Computed values

## CaKCO₃F (P-6m2)
PBE+D3(BJ) results
V/N: 14.4 Å3/atom
measured: volume 14.34 Å³/atom (295 K, diffraction)

## MoTa (R-3m)
rev-vdW-DF2 results
density of states within about 0.4 eV of the Fermi energy: 0.764 states/eV per atom

## (010) CuNa₂O₂ surface (Immm), 9.1 Å film
DFT (r2SCAN) results
density of states within about 0.2 eV of the Fermi energy: 0.110 states/eV per atom
electron spin polarization in an energy window around EF: 99.77 %
maximum local spin moment: 0.576 μ_B

## (010) Al₂GaP₂As surface (Imm2), 7.8 Å film
HSE06@PBE results
CBM depth below vacuum: 3.95 eV